Calculated properties

1. N3RuZr2 (space group P-3m1, no. 164): WC density of states within about 0.2 eV of the Fermi level 0.366 states/eV per atom
2. CsAu3S2 (space group P-3m1): hybrid DFT (HSE06) lattice constant a 6.380 Å, lattice constant c 5.586 Å, density 6.644 g/cm³, mean distance to the nearest neighbour 2.589 Å; vs observed: a = 6.192 Å (single crystal, single-crystal diffraction)
3. AlAsC2Ti4 (space group P-6m2, no. 187): BEEF-vdW volume 13.7 Å³/atom
4. K2CoF2Br2 (space group C2/m), +2% biaxial strain in the (001) plane, other dimensions held: CHGNet 0.3.0 (machine-learned potential) energy relative to the unstrained cell 2.700 meV/atom, mean in-plane stress, positive in tension 0.870 GPa
5. AuLiO2Te2Y2 (space group P-4m2, no. 115): DFT (r2SCAN) hole mass (harmonic mean over directions) 0.454 m_e
6. Au2CuPd6Zn3 (space group Cmmm, no. 65), under 5 GPa pressure: BLYP density of states within about 0.4 eV of the Fermi level 0.263 states/eV per atom
7. MgSc2ZrO6 (space group R3): SevenNet-0 (machine-learned potential) volume 12.0 Å³/atom
8. Cl4Cu2Zn (space group I-42m, no. 121): PBEsol+D3 formation energy -0.76 eV/atom
9. AgGaS2 (space group R3m): DFT (r2SCAN) volume 19.1 Å³/atom; vs observed: AgGaS2 (I-42d): volume 21.15 Å³/atom (diffraction)
10. C6H4ClNO2 (space group P1, no. 1), under 3 GPa pressure: r²SCAN+D3(BJ) volume 9.4 Å³/atom; vs observed: C6H4ClNO2 (P1) at ambient pressure: volume 11.08 Å³/atom (90 K, diffraction)
11. Se3Sn4Te (space group R-3m, no. 166): DFT (LDA) (remark: doubtful: it includes the strain energy of another functional's geometry) formation energy -0.43 eV/atom
12. Au4Mg3Zr (space group Im-3m, no. 229), using the Mg3ZrIr4 cell parameters: hybrid DFT (HSE06) calculated band gap 0.00 eV